Computed values

1. Fr2AsCl5 [I4mm], -0.75% biaxial strain in the (001) plane: Hartree-Fock theoretical lowest direct bandgap 10.30 eV
2. chalcopyrite AgGaS2 [I-42d], +1.5% uniaxial strain along [001]: DD-r2SCANH theoretical lowest direct bandgap 2.600 eV; vs measured: unstrained AgGaS2 (I-42d): band gap = 2.56 eV
3. orthorhombic Rb3InP2 [Ibam, no. 72]: PBEsol theoretical lowest direct bandgap 0.564 eV
4. tetragonal platinum(II) sulfate [I-4, no. 82]: HSE06 theoretical lowest direct bandgap 3.762 eV
5. CaIn2O4 [Cmcm], +0.5% biaxial strain in the (100) plane: HSE06 theoretical lowest direct bandgap 3.319 eV, strain-induced change in total energy 0.649 meV/atom, mean biaxial stress (tension positive) 1.643 GPa; vs measured: unstrained CaIn2O4 (Pnma): band gap = 3.2 eV (powder, approximate, RuO2-loaded photocatalyst)
6. rock-salt BaO [Fm-3m], -2.4% biaxial strain in the (001) plane: optB88-vdW theoretical lowest direct bandgap 1.882 eV; vs measured: unstrained BaO (NaCl type, Fm-3m): smallest direct gap = 3.98 eV (single crystal, 2 K, direct gap at X point)
7. orthorhombic PtCuPS2 [Cmc21, no. 36]: HISS+SOC theoretical lowest direct bandgap 1.685 eV
8. GeCu2O4 [C2/c]: HSE06 theoretical lowest direct bandgap 3.772 eV, maximum local spin moment 0.762 μB; vs measured: GeCu2O4 (I41/amd): ordered moment = 0.89 μB (for Cu, roughly, at 2 K, by neutron diffraction, on a powder)
9. monoclinic calcium peroxide [C2/c, no. 15], -3% equibiaxial strain in (001): r2SCANh theoretical lowest direct bandgap 4.686 eV
10. tetragonal MgZnS2 [I-42d, no. 122]: GLLB-SC theoretical lowest direct bandgap 4.913 eV
11. Hf2Sn3S10 [P-3m1], +5.4% shear strain between [11-20] and [0001]: DD-r2SCANH+SOC theoretical lowest direct bandgap 2.751 eV
12. tetragonal Ba2TiS2Se2 [I4/mmm, no. 139], at the lattice parameters of Ba2HfS2Se2: HSE06 theoretical lowest direct bandgap 0.689 eV
13. Sc3CuO6 [P-1], +1.5% biaxial strain in the (010) plane: DD-r2SCANH theoretical lowest direct bandgap 2.492 eV
14. cubic NaPbIrH6 [F-43m, no. 216]: LC-ωPBE theoretical lowest direct bandgap 7.691 eV, polycrystalline shear modulus in the Voigt-Reuss-Hill approximation 16.90 GPa, VRH-averaged elastic modulus E 45.28 GPa, elastic stiffness coefficient c11 79.40 GPa, elastic stiffness coefficient c12 30.92 GPa, elastic stiffness coefficient c44 13.23 GPa
15. tetragonal MgTiN2 [I41/amd, no. 141], at the lattice parameters of MgTaN2: MN15-L theoretical lowest direct bandgap 0.395 eV
16. monoclinic GaAlAs2 [P21/m, no. 11], at the lattice parameters of GaAlP2: HSE06 theoretical lowest direct bandgap 0.748 eV
17. tetragonal MgZnO2 [I41/amd, no. 141]: HSEsol theoretical lowest direct bandgap 5.067 eV; vs measured: MgZnO2 (alloy, P63mc): band gap = 4.5 eV (film)
18. orthorhombic Pb3GeS3Se [Pmmm, no. 47], at the lattice parameters of SnPb3S3Se: HSEsol theoretical lowest direct bandgap 0.331 eV
19. rhombohedral K4ZnSb2 [R-3m, no. 166], -1% equibiaxial strain in (10-10): HSE06 theoretical lowest direct bandgap 1.520 eV, strain-induced change in total energy 0.841 meV/atom, mean biaxial stress (tension positive) -0.318 GPa
20. ZnTe [F-43m], +0.8% uniaxial strain along [111]: v2-sregTM theoretical lowest direct bandgap 1.587 eV; vs measured: unstrained ZnTe (cubic, F-43m): band gap = 2.28 eV (300 K, direct)
21. rhombohedral In5Ga2P5As2 [R3m, no. 160]: r²SCAN theoretical lowest direct bandgap 0.525 eV
22. Hf2N2Te [Immm]: DSH theoretical lowest direct bandgap 1.602 eV
23. α-beryllium oxide, +2% biaxial strain in (10-10), no Poisson relaxation: HSE06 theoretical lowest direct bandgap 9.106 eV; vs measured: unstrained BeO (P63mc): band gap = 10.6 eV
24. monoclinic CsRbPb2F6 [Pm, no. 6]: GW (G0W0@r2SCAN) theoretical lowest direct bandgap 6.593 eV